Computed values

[BLYP] Al₃Ga₅Sb₈ (Amm2, no. 38) (remark: doubtful: it includes the strain energy of another functional's geometry): formation energy = -0.26 eV/atom
[r²SCAN] Ni12In3Sn (P4/mmm): formation energy = -0.06 eV/atom
[BEEF-vdW] B2AsN (R3m): formation energy = 0.14 eV/atom
[r²SCAN] Cs2PbF2I4 (I4/mmm): formation energy = -1.58 eV/atom
[AM05] Al₇As₃P₂Sb₂ (R3m, no. 160) (remark: doubtful: it includes the strain energy of another functional's geometry): formation energy = -0.31 eV/atom
[rSCAN] YAg3Al2 (Cmmm) (remark: doubtful: it includes the strain energy of another functional's geometry): formation energy = -0.34 eV/atom
[rSCAN] Ga₂Rh (Fm3̄m, no. 225): formation energy = -0.51 eV/atom
[PET-OMat-S (machine-learned potential)] NbNi7 (Fm-3m): formation energy = -0.07 eV/atom
[rev-vdW-DF2] C₂F₆Mn₆Si (P3̄1m, no. 162) (remark: doubtful): formation energy = -1.11 eV/atom
[r²SCAN] Pb3O4 (Pbam): formation energy = -1.17 eV/atom; vs measured: Pb3O4 (P42/mbc): formation enthalpy -718.6 kJ/mol (298 K, Kubaschewski thermochemical tables)
[MACE-MPA-0 (machine-learned potential)] PtSe₆SnTi (R3, no. 146) (remark: doubtful: it includes the strain energy of another functional's geometry): formation energy = -0.54 eV/atom
[mBEEF] ScHfNO2 (I212121) (remark: doubtful: it includes the strain energy of another functional's geometry): formation energy = -2.96 eV/atom
[SevenNet-0+D3(BJ) (machine-learned potential)] GeHfO₄ (C2/m, no. 12): formation energy = -2.62 eV/atom
[r2SCAN+SOC] La₃Mg₄Sr (I4₁/amd, no. 141) (remark: doubtful: it includes the strain energy of another functional's geometry): formation energy = -0.09 eV/atom
[r2SCAN-L] B₄C₂Ce₂CoIr₃ (C222, no. 21) (remark: doubtful: it includes the strain energy of another functional's geometry): formation energy = -0.62 eV/atom
[HSE] Ag₂O₆TiW (R3, no. 146): formation energy = -1.87 eV/atom
[GGA-PBEsol] F₁₀In₂TiZr (C2/m, no. 12): formation energy = -2.99 eV/atom
[GGA-PBEsol] Bi₂CoLa₄ (P2₁/m, no. 11): formation energy = -0.63 eV/atom
[r2SCAN+rVV10] Sc2CI2 (P-3m1) (remark: doubtful: it includes the strain energy of another functional's geometry): formation energy = -1.28 eV/atom
[r²SCAN] CoFeSiTi (P4₂22, no. 93) (remark: doubtful: it includes the strain energy of another functional's geometry): formation energy = -0.41 eV/atom
[GGA-PBEsol] Sc₂Se₅Sr₂ (Ima2, no. 46): formation energy = -1.77 eV/atom
[MS-PBEl] TiMoSeTe3 (P-6m2) (remark: doubtful: it includes the strain energy of another functional's geometry): formation energy = -0.54 eV/atom
[r2SCAN+D3(BJ)] O₇Sb₄Se (P1̄, no. 2) (remark: doubtful: it includes the strain energy of another functional's geometry): formation energy = -1.26 eV/atom
[r²SCAN] InPS₃Se (P1, no. 1): formation energy = -0.47 eV/atom
[r²SCAN] LuSi₂ (I4₁/amd, no. 141): formation energy = -0.45 eV/atom
[RPA@PBEsol] Co2PtNi (P4/mmm) (remark: doubtful: it includes the strain energy of another functional's geometry): formation energy = -0.11 eV/atom
[HSE] Ca₂P₃Pd₂Pt₂ (I4̄m2, no. 119): formation energy = -1.10 eV/atom
[r2SCAN+D3(BJ)] RbNa2P (Pmmn) (remark: doubtful: it includes the strain energy of another functional's geometry): formation energy = -0.42 eV/atom
[PET-OMat-S (machine-learned potential)] CuAu-ordered CuInS₂ (P4̄m2, no. 115): formation energy = -0.50 eV/atom; vs measured: CuInS2 (I-42d): formation enthalpy -221.7 kJ/mol
[r²SCAN] In₅N₂P₂Sb (I4̄m2, no. 119): formation energy = -0.03 eV/atom
[HSE] C₄MoSiZr₂ (P3m1, no. 156) (remark: doubtful: it includes the strain energy of another functional's geometry): formation energy = 0.09 eV/atom
[MACE-MPA-0 (machine-learned potential)] Ni₈W (I4/mmm, no. 139): formation energy = -0.06 eV/atom